First-principles data

* tetragonal copper niobium selenide (I-42m, no. 121): hybrid DFT (HSE06) calculated band gap 1.01 eV [experiment: Cu3NbSe4 (P-43m): optical gap 2.17 eV (from a Tauc plot for direct transitions, at an unstated temperature, by diffuse reflectance, on a powder)]
* tetragonal Al4Cu3La2Ge (P-4m2, no. 115), on the lattice of La2Au3Al4Ge: hybrid DFT (HSE06) calculated band gap 0.00 eV
* tetragonal Ni2YbAs2 (I4/mmm, no. 139), -1% biaxial strain in the (100) plane: MS-B86bl (remark: 4f levels left out) calculated band gap 0.00 eV
* trigonal Pd2PtCoSi5 (P3m1, no. 156), +1.5% uniaxial strain along [0001]: hybrid DFT (HSE06) calculated band gap 0.00 eV
* orthorhombic Cu4Y3Ge4 (Immm, no. 71), +1.5% uniaxial strain along [001]: DFT (r2SCAN) calculated band gap 0.00 eV
* orthorhombic CrFCl2 (Immm, no. 71), +1% biaxial strain in the (001) plane: TASK calculated band gap 1.44 eV
* C9H8BrNO (P-1), at 4 GPa: HSE06+D3(BJ) calculated band gap 3.88 eV
* Ni4GaSn2Sb (I4/mmm): hybrid DFT (HSE06) calculated band gap 0.00 eV
* CrCu3 (Pm-3m), on the lattice of CrIr3: BEEF-vdW calculated band gap 0.00 eV
* cubic YCs3F6 (Fm-3m, no. 225): hybrid DFT (HSE06) calculated band gap 7.84 eV
* rhombohedral Al3GaBP5 (R3m, no. 160), +1% biaxial strain in the (10-10) plane, other dimensions held: DFT (r2SCAN) calculated band gap 1.23 eV
* monoclinic lead zirconium oxide (P21/m, no. 11): DFT-PBEsol calculated band gap 2.75 eV
* V5Nb3 (P4/mmm): OFR2 calculated band gap 0.00 eV
* monoclinic HgMg2Se2Te (Cm, no. 8): optPBE-vdW calculated band gap 0.97 eV
* tetragonal InCuCo (I4mm, no. 107), at 4 GPa: HISS calculated band gap 0.00 eV
* orthorhombic PdNiNa2Cs2Se4 (Pmm2, no. 25): DFT-PBEsol calculated band gap 0.29 eV